First-principles data

When tungsten hemiboride (I4/mcm) is calculated with PET-OMat-S (machine-learned potential), the mean atomic volume is 12.4 Å^3/atom. In the lab, it shows a volume of 12.26 Å³/atom (diffraction).
When KPrS2 (R-3m) (under biaxial strain of +0.8% in the (0001) plane) is calculated with DFT-PBEsol, the mean atomic volume is 26.9 Å^3/atom. When unstrained KPrS2 (R-3m) is measured, the volume is 27.77 Å³/atom (302 K, diffraction).
We ran PET-OMat-S (machine-learned potential) on Y4AlS3 (I4/mmm) and found that its mean atomic volume is 22.7 Å^3/atom.
When TiPd2Ag4 (C2/m) is calculated with DFT-PBEsol, the mean atomic volume is 15.8 Å^3/atom.
When Sc4In3N7 (I4mm) is calculated with PET-OMat-S+D3(BJ) (machine-learned potential), the mean atomic volume is 11.9 Å^3/atom.
We ran AM05 on Ge2SnS3 (Pmmn) and found that its mean atomic volume is 21.5 Å^3/atom.
When C15H15N3O2 (P-1) (P = 2 GPa) is calculated with vdW-DF2, the mean atomic volume is 8.5 Å^3/atom. Experiment gives C15H15N3O2 (P-1) at ambient pressure a volume of 9.46 Å³/atom (120 K, diffraction).
When C8H6I4 (P-1) (at 6 GPa) is calculated with rVV10, the mean atomic volume is 13.4 Å^3/atom.